DFT results

1. Sc₂Ti₂BiSb in No. 65: DFT-r2SCAN near-Fermi-level density of states (DOS, window half-width ≈ 0.4 eV) 1.068 states/eV per atom, ΔE vs. I4mm order 1.670 meV atom⁻¹
2. BaAlTe₂F in No. 123, on the lattice of BaScTe2F: PET-MAD-S 1.6 (machine-learned potential) bulk modulus B0 34 GPa
3. AuCu₂Al in No. 123, on the lattice of PdCu2Al: DFT-PBEsol bulk modulus B0 204 GPa
4. MnOBr in No. 59: DFT-HSE06 computed band gap 0.00 eV
5. Co₃Ni₃Sn₂ in No. 160: PET-OMat-S (machine-learned potential) volume 13.1 Å³/atom
6. Hf6NO in R-3: PET-OMat-S (machine-learned potential) volume 17.4 Å³/atom
7. BaPtPb in No. 198, on the lattice of BaPtGe: WC (remark: doubtful: the average over energy may be far from the value at the Fermi level itself, and can even change the other way) near-Fermi-level density of states (DOS, window half-width ≈ 0.4 eV) 0.358 states/eV per atom
8. LuNbS4 in C2/c: DFT-r2SCAN density 5.217 g/cc, mean NN distance 2.434 Å, unit-cell edge length a 7.765 Å, b 13.34 Å, c-axis lattice parameter 6.102 Å, cell angle beta (conventional cell) 127.1 degrees
9. NaLiZnO2 in P3m1, -3.6% uniaxial strain along [0001], other dimensions held: TASK hole effective mass (harmonic mean over directions) 1.558 m_0
10. Ga₂Al₄N₃As₃ in No. 156, -0.8% uniaxial strain along [1-100]: DFT (LDA) near-Fermi-level density of states (DOS, window half-width ≈ 0.4 eV) 0.110 states/eV per atom
11. YZrTiNi₉ in No. 160, +1% biaxial strain in the (0001) plane: DFT-HSE06 volume 13.2 Å³/atom
12. AlB₄N₅ in No. 82: PBE0 volume 6.6 Å³/atom
13. C₁₀H₁₀Fe in No. 14, at 4 GPa: HSEsol computed band gap 4.89 eV
14. ZrMo3Se6Te2 in P3m1: r2SCAN+rVV10 density 6.715 g/cc, mean NN distance 2.613 Å, unit-cell edge length a 3.507 Å, c-axis lattice parameter 25.73 Å, mean distance d_avg of the 6 nearest atoms from the Mo site 2.626 Å
15. Sc₃Au₂In in No. 123: r2SCAN-L volume 20.5 Å³/atom
16. Pd₅Au in No. 123: DFT-PBEsol near-Fermi-level density of states (DOS, window half-width ≈ 0.2 eV) 1.711 states/eV per atom, Hill shear modulus 50.76 GPa, VRH-averaged elastic modulus E 140.4 GPa, elastic stiffness constant C11 284.2 GPa, elastic stiffness constant C12 136.5 GPa, elastic stiffness constant C13 182.3 GPa
17. Cu₂Si₃ in No. 164: PET-OMAD-S (machine-learned potential) (remark: without LO-TO splitting) ω_max(Γ) 336 cm^-1
18. PbHfO₃ (lead hafnate) in No. 11, on the lattice of PbTiO3: DFT-PBEsol computed lowest direct band-gap energy E_dir 2.284 eV [lab value: unstrained PbHfO3 (perovskite, Pbam): band gap = 3.4 eV (optical measurement)]
19. SiI₄ (tetraiodosilane) in No. 217: HSE06+D3 photon energy at which the absorption coefficient reaches 10 μm⁻¹ 4.554 eV, R(589 nm) 8.776 %, optical constant n at 589 nm 1.842, 589 nm extinction coefficient 0.000, optical constant n at 193 nm 2.672, 193 nm extinction coefficient 1.064
20. InAl₃N₄ in No. 160: DFT-r2SCAN computed lowest direct band-gap energy E_dir 1.716 eV
21. MgZn₅S₄Te₂ in No. 146: r2SCAN0 computed lowest direct band-gap energy E_dir 3.438 eV, median optical transition energy 7.568 eV
22. RbNa2Li3P2 in R-3m: DFT-HSE06 computed band gap 1.60 eV
23. Rh₄CoSi₂ in No. 166, spins up-up-down: r2SCAN+SOC total magnetic moment per atom 0.12 μB per atom
24. Ag₆GeSO₈ in No. 141, +3% shear strain between [100] and [001]: DFT-PBEsol elastic strain energy 1.109 meV atom⁻¹, tangential stress 0.870 GPa